First-principles data

r²SCAN predicts that ScNiAl2 (Cmcm) has a D(E) averaged from about 0.2 eV below to about 0.2 eV above EF of 0.401 states/eV per atom.
PBEsol0 predicts that orthorhombic In3GaP2As2 (Cmm2) has a theoretical energy gap of 1.58 eV.
LAK gives tetragonal ScRuAl5 (P4/mmm) (remark: doubtful: it includes the strain energy of another functional's geometry) an E_f of -0.55 eV/atom.
PET-OMat-S (machine-learned potential) predicts that Fe3Mo (Pm-3n) has an atomic volume of 12.5 A^3/atom.
G0W0+BSE predicts that monoclinic C8H18N2O4 (C2/m) (at p = 1 GPa) has a binding energy of the lowest Q = 0 exciton of 3.310 eV and a refractive index at λ = 589 nm from the Bethe–Salpeter equation of 1.630.
r²SCAN predicts that monoclinic Ti4PdPtNi2Si4 (Pm) has an effective mass of electrons of 1.35 m0.
HSE06+D3 gives trigonal In4Ga2Se5S (P3m1) (at p = 6 GPa) a theoretical energy gap of 1.45 eV.
HSE06 predicts that HfIn2F8 (C2/m) has a theoretical smallest direct gap of 4.648 eV and an orientationally averaged effective hole mass (harmonic average) of 1.484 m0.
HISS predicts that tetragonal TiVSi (P4/nmm) has a theoretical energy gap of 0.00 eV.
r²SCAN predicts that trigonal Zn2Hg2SSe3 (P3m1) has an atomic volume of 25.2 A^3/atom.
In the lab, Sr2TiO4 (I4/mmm) shows an optical gap of 3.46 eV (from a Tauc plot for an indirect gap, at an unstated temperature, by diffuse reflectance, on a powder). GW (G0W0@PBE) gives Ruddlesden-Popper Sr2TiO4 (I4/mmm) a theoretical energy gap of 3.86 eV.
PBEsol+U predicts that orthorhombic EuIn2 (Imma) has a magnetic moment per atom of 2.40 μ_B/atom.